According to DFT (r2SCAN), monoclinic Pd2AuF8 [C2/m, monoclinic] (remark: without LO-TO splitting) has a maximum zone-center phonon frequency (no LO-TO splitting) of 576 cm-1.

In the lab, LuN (Fm-3m) shows a highest zone-centre phonon of 273 cm⁻¹ (film, far-infrared FTIR). According to DFT (r2SCAN), cubic LuN [Fm-3m, cubic] (remark: without LO-TO splitting) has a maximum zone-center phonon frequency (no LO-TO splitting) of 214 cm-1.

At the DFT (r2SCAN) level, cubic MoAl12 [Im-3, cubic] (remark: without LO-TO splitting) shows a maximum zone-center phonon frequency (no LO-TO splitting) of 380 cm-1.

According to r²SCAN+rVV10, tetragonal Sc5Sb4Te [I4/m, tetragonal] (remark: without LO-TO splitting) has a maximum zone-center phonon frequency (no LO-TO splitting) of 221 cm-1.

At the r²SCAN+rVV10 level, Ag2BeSnSe4 [I-42m] (remark: without LO-TO splitting) shows a maximum zone-center phonon frequency (no LO-TO splitting) of 498 cm-1.

At the r²SCAN+U level, trigonal MnRhAsO6 [P-31c, trigonal] (remark: has imaginary modes; without LO-TO splitting) shows a maximum zone-center phonon frequency (no LO-TO splitting) of 662 cm-1.

At the DFT (r2SCAN) level, triclinic SrBi2B4O10 [P-1, triclinic] (remark: without LO-TO splitting) shows a maximum zone-center phonon frequency (no LO-TO splitting) of 1458 cm-1.

At the r²SCAN+rVV10 level, orthorhombic BPSe4 [P222, orthorhombic] (remark: without LO-TO splitting) shows a maximum zone-center phonon frequency (no LO-TO splitting) of 661 cm-1.

According to r²SCAN+rVV10, hexagonal Ag2Bi2Al2S3Cl8 [P-62c, hexagonal] (remark: without LO-TO splitting) has a maximum zone-center phonon frequency (no LO-TO splitting) of 564 cm-1.

At the r²SCAN+U level, monoclinic CaVF4 [C2/c, monoclinic] (remark: without LO-TO splitting) shows a maximum zone-center phonon frequency (no LO-TO splitting) of 517 cm-1.

At the r²SCAN+U+rVV10 level, hexagonal Cs3Fe2Br9 [P63/mmc, hexagonal] (remark: without LO-TO splitting) shows a maximum zone-center phonon frequency (no LO-TO splitting) of 244 cm-1.

At the DFT (r2SCAN) level, trigonal Li2SiF6 [P321, trigonal] (remark: without LO-TO splitting) shows a maximum zone-center phonon frequency (no LO-TO splitting) of 802 cm-1.